First-principles data

formula; symmetry; system; theory; remark; result; experiment
PdCs₂F₆; Fm-3m; -; GGA-PBEsol; -; conduction-band effective mass 3.13 mₑ; -
FeLa₂BaS₅; I4/mcm; opposite spins on successive (101) layers; revM06; -; net magnetic moment μ 0.00 μB/atom; -
Ni₆HfSb; P4/mmm; -; GGA-PBEsol; -; volume per atom 12.4 A^3/atom; -
GaYAg₂GeO₆; C2; at 1.5 GPa; HSE06; -; "calculated smallest direct gap 2.920 eV; hole conductivity effective mass (directional harmonic mean) 1.529 mₑ"; -
CoFe₂B₂; Immm; -; SevenNet-0 (machine-learned potential); -; volume per atom 8.7 A^3/atom; -
HgPt₂Sc; P4/mmm; -; LAK; -; "average DOS within approximately ±0.2 eV of the Fermi level 0.443 states/eV per atom; mean Fermi velocity ⟨vF⟩ 5.873 10⁵ m/s"; -
SnCdK₂Cl₆; R3; -; r²SCAN; -; conduction-band effective mass 0.47 mₑ; -
HfTaW6S12Se4; Imm2; at 0.5 GPa; rVV10; -; average DOS within approximately ±0.4 eV of the Fermi level 0.204 states/eV per atom; -
Fe-langasite Sr₃Fe₃Si₂NbO₁₄; -; 120° spin structure; GGA-PBEsol; doubtful: differences from other cells or methods may come from unequal k-meshes, smearings or other settings; maximum local spin moment 3.505 Bohr magnetons; Sr3Fe3Si2NbO14 (P321): ordered moment = 3.87 μB (for Fe, 1.8 K, neutron powder diffraction)
USbBi; P4/nmm; -; HISS; -; "average DOS within approximately ±0.4 eV of the Fermi level 0.285 states/eV per atom; maximum local spin moment 2.050 Bohr magnetons"; -
Li₄CaP₂; R-3m; -; PET-MAD-S 1.6 (machine-learned potential); -; volume per atom 16.6 A^3/atom; -
InGaTe2; P3m1; -; MACE-MPA-0+D3(BJ) (machine-learned potential); -; "isotropic shear modulus μ (Hill approximation) 14.78 GPa; Young's modulus E in the Hill approximation 36.60 GPa; elastic stiffness constant C11 58.74 GPa; elastic stiffness constant C12 22.03 GPa; elastic stiffness constant C13 8.15 GPa; elastic stiffness constant C33 31.15 GPa"; -
Al₅RhRu₅Nb; I-4m2; -; r²SCAN; -; "density ρ 8.460 g/cm³; mean NN distance 2.595 angstrom; length of lattice vector a 4.263 angstrom; cell length c 18.06 angstrom; mean distance between the rhodium site and the 14 closest atoms 2.766 angstrom"; -
TiPbO₃; R3m; keeping the PbHfO₃ lattice; HSE06; -; calculated band gap 3.87 eV; -
As2Se3; C2/m; at 1.5 GPa; rev-vdW-DF2; -; volume per atom 22.8 A^3/atom; As2Se3 (C2/m) at ambient pressure: volume = 23.13 Å³/atom (diffraction)
Zr2TiV6Mn3; Immm; +1% uniaxial strain along [001]; GGA-PBEsol; -; calculated band gap 0.00 eV; -
Pb₄Ni₃Pt₂; P3m1; ε_biax = -0.75% in the (0001) plane; MS-B86bl; -; average DOS within approximately ±0.2 eV of the Fermi level 0.512 states/eV per atom; -
Ti₂YBaO₆; P4/mmm; -; MACE-MPA-0 (machine-learned potential); -; compression modulus 177 GPa; -
In₅AlN₅As; P-6m2; -; vdW-DF-C09; -; average DOS within approximately ±0.4 eV of the Fermi level 0.156 states/eV per atom; -
Sr2FeO4; I4/mmm; spins up-up-down-down; GGA-PBEsol; -; net magnetic moment μ 0.00 μB/atom; -
Zr₅Te₄; I4/m; ε_biax = -1.6% in the (001) plane; GGA-PBEsol; -; "average DOS within approximately ±0.2 eV of the Fermi level 0.572 states/eV per atom; E_strain 5.373 meV/atom; mean in-plane stress (negative in compression) -2.244 GPa"; -
Au₅PtMnFe; Pmm2; -; PBEsol+DMFT; -; "highest long-lived on-site d-electron moment in the paramagnetic (PM) phase 3.973 Bohr magnetons; largest instantaneous d-shell magnetic moment 4.059 Bohr magnetons"; -
MoCsSO₆; P312; -; AM05+SOC; -; "average DOS within approximately ±0.2 eV of the Fermi level 0.256 states/eV per atom; maximum local spin moment 0.294 Bohr magnetons; maximum absolute local orbital moment 0.002 Bohr magnetons"; -
SOI₂; P2₁/m; -; HSE06+D3(BJ); -; calculated band gap 2.04 eV; -